{"compound": "hexagonal AlTi4N3", "space_group": "#194", "method": "OFR2", "C33 [GPa]": 392, "C44 [GPa]": 169, "C66 [GPa]": 162}
{"compound": "cubic perovskite potassium trifluoromanganate", "space_group": "#221", "method": "DFT (LDA)", "C33 [GPa]": 145, "C44 [GPa]": 23.3, "C66 [GPa]": 23.3, "experimental value": "C44 27.27 GPa (perovskite, 293 K, sound velocity)"}
{"compound": "hcp elemental gadolinium", "space_group": "#194", "method": "r2SCANh", "C33 [GPa]": 85.6, "C44 [GPa]": 24.9, "C66 [GPa]": 27.5, "experimental value": "C33 71.91 GPa (hexagonal, single crystal, 298 K), C44 20.75 GPa (295 K, measured values compiled by Hearmon)"}
{"compound": "CoBr2", "space_group": "P-3m1", "method": "r2SCAN+D3", "remark": "D3 may have made this false", "C33 [GPa]": 26.2, "C44 [GPa]": 6.3, "C66 [GPa]": 22.9}
{"compound": "GaN (gallium mononitride)", "method": "PBE+D3", "C33 [GPa]": 370, "C44 [GPa]": 89.8, "C66 [GPa]": 106, "experimental value": "C33 398 GPa (wurtzite), C44 105 GPa (wurtzite), C66 122 GPa (wurtzite, Brillouin scattering)"}
{"compound": "Nb4AlC3 MAX phase", "method": "HSEsol", "C33 [GPa]": 385, "C44 [GPa]": 186, "C66 [GPa]": 174}
{"compound": "skutterudite CeFe4P12", "method": "r2SCAN+D3", "C33 [GPa]": 390, "C44 [GPa]": 144, "C66 [GPa]": 144}
{"compound": "rock-salt BaO", "space_group": "Fm-3m", "method": "BLYP", "C33 [GPa]": 104, "C44 [GPa]": 37.3, "C66 [GPa]": 37.3, "experimental value": "C44 34 GPa (single crystal, single-crystal ultrasonics)"}
{"compound": "orthorhombic Cd2SiO4 (cadmium orthosilicate)", "space_group": "#70", "method": "revPBE+D3", "C33 [GPa]": 261, "C44 [GPa]": 20.7, "C66 [GPa]": 38.2}
{"compound": "chalcopyrite zinc tin diphosphide", "method": "rVV10", "C33 [GPa]": 99.1, "C44 [GPa]": 49.5, "C66 [GPa]": 49.5}
{"compound": "tetragonal silver gallium disulfide", "method": "DFT-PBEsol", "C33 [GPa]": 85.4, "C44 [GPa]": 27.0, "C66 [GPa]": 35.8, "experimental value": "C33 75.8 GPa (chalcopyrite, Brillouin scattering), C44 24.1 GPa (tetragonal, single crystal, 298 K), C66 30.8 GPa (tetragonal, single crystal, 298 K)"}
{"compound": "hauerite (manganese disulphide)", "method": "AM05", "C33 [GPa]": 383, "C44 [GPa]": 77.4, "C66 [GPa]": 77.4}
{"compound": "calcite (calcium carbonate)", "method": "DFT-r2SCAN", "C33 [GPa]": 89.5, "C44 [GPa]": 35.9, "C66 [GPa]": 46.8, "experimental value": "C33 85.57 GPa (calcite, single crystal, 300 K), C44 33.5 GPa (calcite), C66 43.3 GPa (calcite, single crystal)"}
{"compound": "AgAuTe4", "space_group": "P2/c", "method": "SCAN", "C33 [GPa]": 79.5, "C44 [GPa]": 16.2, "C66 [GPa]": 25.8}
{"compound": "KF", "space_group": "Fm-3m", "method": "PBE+D3", "C33 [GPa]": 70.5, "C44 [GPa]": 12.9, "C66 [GPa]": 12.9, "experimental value": "C44 12.8 GPa (rock salt, single crystal)"}
{"compound": "ZnO (zinc monoxide)", "method": "DFT-PBEsol", "C33 [GPa]": 216, "C44 [GPa]": 36.2, "C66 [GPa]": 39.9, "experimental value": "C33 211 GPa, C44 44.1 GPa (zincite, single crystal, 298 K), C66 44.3 GPa (hexagonal, class 6mm)"}
{"compound": "zircon-type holmium vanadate", "method": "vdW-DF-cx", "C33 [GPa]": 321, "C44 [GPa]": 47.2, "C66 [GPa]": 17.8, "experimental value": "C33 310.5 GPa, C44 48.5 GPa, C66 16.07 GPa"}
{"compound": "tetragonal Ni3P (trinickel phosphide)", "space_group": "#82", "method": "BLYP", "C33 [GPa]": 209, "C44 [GPa]": 45.5, "C66 [GPa]": 46.1}
{"compound": "AlB2-type tantalum diboride", "space_group": "#191", "method": "LAK", "C33 [GPa]": 441, "C44 [GPa]": 212, "C66 [GPa]": 234}
{"compound": "Ti2GeC MAX phase", "space_group": "#194", "method": "MS2", "C33 [GPa]": 318, "C44 [GPa]": 131, "C66 [GPa]": 116}
{"compound": "geikielite (magnesium titanium trioxide)", "space_group": "#148", "method": "vdW-DF2", "C33 [GPa]": 249, "C44 [GPa]": 69.9, "C66 [GPa]": 89.6}
{"compound": "xenotime holmium(III) phosphate", "method": "DFT (LDA)", "C33 [GPa]": 405, "C44 [GPa]": 81.4, "C66 [GPa]": 20.0}
{"compound": "spinel tritin tetranitride", "method": "r2SCAN+rVV10", "C33 [GPa]": 287, "C44 [GPa]": 142, "C66 [GPa]": 142}
{"compound": "alpha-trimagnesium dibismuthide", "method": "DFT (LDA)", "C33 [GPa]": 77.0, "C44 [GPa]": 16.2, "C66 [GPa]": 16.0}
{"compound": "Si (elemental silicon)", "method": "r2SCAN+D4", "C33 [GPa]": 169, "C44 [GPa]": 81.9, "C66 [GPa]": 81.9, "experimental value": "C33 165.7 GPa (single crystal, literature standard; sample axes, axes 1 and 2 not cube axes), C44 79.51 GPa (300 K)"}
{"compound": "cubic ZnCr2O4 (zinc chromite)", "space_group": "#227", "method": "optB86b-vdW", "C33 [GPa]": 256, "C44 [GPa]": 70.9, "C66 [GPa]": 70.9}
{"compound": "Mn5Si3-type pentatitanium trisilicide", "method": "RPBE", "C33 [GPa]": 256, "C44 [GPa]": 89.4, "C66 [GPa]": 82.2, "experimental value": "C33 268 GPa (hexagonal Ti5Si3, 298 K), C44 93 GPa (hexagonal Ti5Si3, 298 K), C66 89.3 GPa (single crystal, rectangular parallelepiped resonance)"}
{"compound": "monoclinic Cu6Sn5", "space_group": "#15", "method": "PBE+D3", "C33 [GPa]": 145, "C44 [GPa]": 35.2, "C66 [GPa]": 42.3}
{"compound": "rock-salt europium monotelluride", "method": "LAK", "C33 [GPa]": 86.8, "C44 [GPa]": 17.1, "C66 [GPa]": 17.1, "experimental value": "C44 16.3 GPa (77.6 K)"}
{"compound": "melilite-type dicalcium magnesium disilicate", "method": "LAK", "C33 [GPa]": 170, "C44 [GPa]": 30.4, "C66 [GPa]": 66.0, "experimental value": "C33 151 GPa (295 K, piezoelectric resonance), C44 30 GPa (295 K, piezoelectric resonance), C66 54 GPa (295 K, piezoelectric resonance)"}
{"compound": "ilmenite (iron titanium trioxide)", "method": "DFT (LDA)", "C33 [GPa]": 301, "C44 [GPa]": 66.1, "C66 [GPa]": 81.5}
{"compound": "perovskite europium manganite", "method": "DFT-PBE", "C33 [GPa]": 255, "C44 [GPa]": 86.2, "C66 [GPa]": 92.2}